Measurements on Te2W (Pmn21) find a formation enthalpy of -38 kJ/mol (single crystal, 298.15 K, fluorine combustion calorimetry). Within AM05, Te2W (Pmn21) (remark: it relaxed far from the starting structure) is found to have a ΔHf of -0.11 eV/atom.
P2S6Sn (R3) (at the r2SCAN+rVV10 geometry) was studied in B3LYP (remark: it relaxed far from the starting structure), where its calculated smallest direct band-gap energy Eg,dir equals 2.68 eV.
Within DFT-r2SCAN, SrFe2As2 (I4/mmm) (remark: the same as without the splitting, since it is a metal in r²SCAN) is found to have a highest Γ-point phonon frequency including LO-TO splitting of 256 cm⁻¹.
In experiments on Al2Ca3O12Si3 (Ia-3d), the volume is 10.39 Å³/atom (293 K, diffraction). Within PBEsol, at 300 K with vibrations, on the crystal relaxed again in that, grossular garnet Al2Ca3O12Si3 is found to have an atomic volume of 10.5 A^3/atom.
Within PBE+U, Fe5O12Tb3 garnet is found to have a G (polycrystalline average) of 69.2 GPa, an effective isotropic Young modulus Y of 180 GPa, an isotropic Poisson's ratio of 0.298, a C11 of 242 GPa, a C12 of 102 GPa and a C13 of 102 GPa.
In the lab, LaO3Sc (Pnma) shows a band gap of 6.0 eV (onset of optical conductivity). orthorhombic LaO3Sc (Pnma) was studied in r2SCANh, where its calculated band gap Eg equals 5.51 eV.
higher manganese silicide Mn15Si26 was studied in DFT (LDA), where its ΔHf equals -0.52 eV/atom.
In experiments on SSr (Fm-3m), the formation enthalpy is -472.4 kJ/mol (298 K). Within PET-OMATPES (a learned potential that was trained on r2SCAN), at its own relaxed structure and not DFT's, rock-salt SSr (Fm-3m) is found to have a ΔHf of -2.44 eV/atom.
Measurements on BiITe (P-3m1) find a band gap of 0.38 eV. BiITe (P3m1) was studied in HSEsol, where its calculated smallest direct band-gap energy Eg,dir equals 1.67 eV.
In the lab, Ca3Cr2O12Si3 (Ia-3d) shows a C44 of 84 GPa (uvarovite, garnet, single crystal, 298 K). Within revPBE, uvarovite (Ca3Cr2O12Si3) is found to have a C33 of 258 GPa, a C44 of 74.3 GPa and a C66 of 74.3 GPa.
As measured, BeO (P63mc) has a volume of 6.90 Å³/atom (diffraction). Within r2SCAN+D3, wurtzite BeO is found to have an atomic volume of 6.8 A^3/atom.
Within r2SCAN, corrected for spin-orbit coupling, B2 TiOs (Pm-3m) is found to have a ΔHf of -0.80 eV/atom.
In the lab, Sb2Se3 (Pnma) shows a formation enthalpy of -128.7 kJ/mol, or -0.26678 eV/atom (298.15 K). orthorhombic Sb2Se3 was studied in r2SCAN-L, where its ΔHf equals -0.28 eV/atom.
Experimentally, B6Ca (Pm-3m) has a Young's modulus of 451.11 GPa (293 K). B6Ca (Pm-3m) was studied in BLYP, where its G (polycrystalline average) equals 84.5 GPa, its effective isotropic Young modulus Y equals 212 GPa, its isotropic Poisson's ratio equals 0.255, its C11 equals 418 GPa, its C12 equals 7.4 GPa and its C13 equals 7.4 GPa.
InP2Se6Tl (P-1) was studied in vdW-DF-cx, where its calculated band gap Eg equals 1.27 eV.
As measured, ILiO3 (P63) has a static permittivity of 6.6 (for longitudinal-wave transducer element). ILiO3 (P63) was studied in DFT (LDA), where its total (electronic + ionic) dielectric constant equals 9.7.